Calculated properties

crystal	symmetry	case	functional	result	observed
InAl3As4	No. 156	-	rev-vdW-DF2	volume per atom 25 Å³/atom	-
Sr2CdO3	No. 71	-	MACE-MPA-0 (machine-learned potential)	bulk modulus K 92 GPa	-
In2Al2NAs3	No. 38	-	r2SCAN	formation enthalpy -0.4 eV/atom	-
CsRbIn2O4	I-4	-	r2SCAN	electron band mass 0.36 m_0	-
wurtzite BP	P63mc	-	PBEsol+D3(BJ)	calculated bandgap energy 0.9 eV	BP (F-43m): band gap 2.1 eV
Bi2AsPSe8	No. 1	-	rVV10	transverse acoustic velocity v_T in polycrystalline form 1.149 km/s; Θ_D (elastic) 126.2 K	-
cubic antiperovskite Sr3GeO	No. 221	-	HSE06	calculated bandgap energy 0.3 eV	-
InAl2P2As	No. 156	-	HSE06	calculated bandgap energy 2.1 eV	-
NiPdZn2As2	No. 115	+0.75% [100] uniaxial strain	r2SCAN	c lattice constant 5.996 Å; D_calc 7.663 g/cm3; average nearest-neighbor distance 2.449 Å; shortest Ni nearest-neighbour distance 2.410 Å; d_max from Ni to its first coordination shell 2.448 Å	-
Cu4Al	No. 65	-	PET-OMat-S (machine-learned potential)	formation enthalpy 0.1 eV/atom	-
Y2Ni2Si	No. 71	using the Sc2Ni2Si cell parameters	PBEsol	D(E) averaged from about 0.2 eV below to about 0.2 eV above E_F 0.618 states/eV per atom; direction-averaged Drude plasma frequency 3.918 eV; orientation-averaged ρλ product 14.45 10⁻¹⁶ Ω m²	-
BaSrPb2O6	No. 44	-	HISS	calculated direct band gap 1.333 eV	-